Computed values

Task: estimate the r2SCAN result for TiNi₃Si₂ (space group P6/mmm, #191).
Answer: largest atom-resolved magnetic moment 0.78 Bohr magnetons, volume magnetization μ_0M 0.29 T, magnitude of the spin polarization at the Fermi level 35 % and energy of the lowest non-ferromagnetic order relative to the ferromagnetic state 168.8 meV per magnetic atom

Q: What does r2SCAN give for Fe2Os (space group P-3m1)?
A: The largest atom-resolved magnetic moment is 2.92 Bohr magnetons, the volume magnetization μ_0M is 0.00 T, the magnitude of the spin polarization at the Fermi level is 0.0 % and the energy of the lowest non-ferromagnetic order relative to the ferromagnetic state is -41 meV per magnetic atom.

Task: estimate the r2SCAN+U result for Fe₃O₃(AsO₄) (space group R3m, #160).
Answer: largest atom-resolved magnetic moment 3.86 Bohr magnetons, volume magnetization μ_0M 0.00 T and energy of the lowest non-ferromagnetic order relative to the ferromagnetic state -157 meV per magnetic atom

Task: estimate the r2SCAN result for LiCu₃O₃ (space group P4/nmm, #129).
Answer: largest atom-resolved magnetic moment 0.52 Bohr magnetons, volume magnetization μ_0M 0.00 T, magnitude of the spin polarization at the Fermi level 0.0 % and energy of the lowest non-ferromagnetic order relative to the ferromagnetic state -78 meV per magnetic atom

Q: What does r2SCAN give for ReCoP (space group Pnma, #62)?
A: The largest atom-resolved magnetic moment is 0.82 Bohr magnetons, the volume magnetization μ_0M is 0.32 T, the magnitude of the spin polarization at the Fermi level is 9 % and the energy of the lowest non-ferromagnetic order relative to the ferromagnetic state is 16 meV per magnetic atom.

Q: What does r2SCAN give for TlOs₂O₄(PO₄) (space group C2, #5)?
A: The largest atom-resolved magnetic moment is 0.90 Bohr magnetons and the volume magnetization μ_0M is 0.00 T.

Task: estimate the r2SCAN result for Eu2ScNbO6 (space group C2/m).
Answer: largest atom-resolved magnetic moment 6.63 Bohr magnetons, volume magnetization μ_0M 0.00 T and energy of the lowest non-ferromagnetic order relative to the ferromagnetic state -1 meV per magnetic atom

Task: estimate the r2SCAN result for MnSb2O6 (space group P-31m).
Answer: largest atom-resolved magnetic moment 4.32 Bohr magnetons, volume magnetization μ_0M 0.00 T and energy of the lowest non-ferromagnetic order relative to the ferromagnetic state -7 meV per magnetic atom
In the lab, MnSb2O6 (P-31m) shows a saturation moment per atom of 0.5444 μB (powder, in a saturating field, 2.4 K, pulsed-field magnetisation up to 25 T). In the lab, MnSb2O6 (trigonal chiral P321) shows an ordered moment of 4.6 μB (for Mn, 2.6 K, neutron powder diffraction).

Task: estimate the r2SCAN result for Mn₂VO₄ (space group C2/m, #12).
Answer: largest atom-resolved magnetic moment 3.90 Bohr magnetons, volume magnetization μ_0M 0.00 T, magnitude of the spin polarization at the Fermi level 0.0 % and energy of the lowest non-ferromagnetic order relative to the ferromagnetic state -91 meV per magnetic atom

Q: What does r2SCAN+U give for CsMoF3 (space group P4/mmm)?
A: The largest atom-resolved magnetic moment is 2.33 Bohr magnetons, the volume magnetization μ_0M is 0.00 T and the energy of the lowest non-ferromagnetic order relative to the ferromagnetic state is -46 meV per magnetic atom.

Q: What does r2SCAN give for CoFeCr4S8 (space group F-43m)?
A: The largest atom-resolved magnetic moment is 3.25 Bohr magnetons and the volume magnetization μ_0M is 0.24 T.

Q: What does r2SCAN+U+rVV10 give for MnF3 (space group R-3)?
A: The largest atom-resolved magnetic moment is 4.00 Bohr magnetons, the volume magnetization μ_0M is 0.94 T and the energy of the lowest non-ferromagnetic order relative to the ferromagnetic state is 46 meV per magnetic atom.
As measured, MnF3 (monoclinic, C2/c) has an ordered moment of 4 μB (for Mn, neutron diffraction).

Q: What does r2SCAN give for Zn₃MnS₄ (space group P3m1, #156)?
A: The largest atom-resolved magnetic moment is 4.10 Bohr magnetons, the volume magnetization μ_0M is 0.00 T and the energy of the lowest non-ferromagnetic order relative to the ferromagnetic state is -173 meV per magnetic atom.

Q: What does PBE give for 1144-type KCaFe₄As₄?
A: The largest atom-resolved magnetic moment is 1.46 Bohr magnetons, the volume magnetization μ_0M is 0.00 T, the magnitude of the spin polarization at the Fermi level is 0.0 % and the energy of the lowest non-ferromagnetic order relative to the ferromagnetic state is -44 meV per magnetic atom.

Q: What does r2SCAN+U give for CoO (space group Pbca, #61)?
A: The largest atom-resolved magnetic moment is 2.45 Bohr magnetons, the volume magnetization μ_0M is 0.00 T and the energy of the lowest non-ferromagnetic order relative to the ferromagnetic state is -55 meV per magnetic atom.
As measured, CoO (NaCl type, Fm-3m) has an ordered moment of 3.8 μB (for Co, extrapolated to 0 K).

Task: estimate the r2SCAN result for UReCN (space group Pnma).
Answer: largest atom-resolved magnetic moment 1.37 Bohr magnetons, volume magnetization μ_0M 0.43 T, magnitude of the spin polarization at the Fermi level 62 % and energy of the lowest non-ferromagnetic order relative to the ferromagnetic state 17 meV per magnetic atom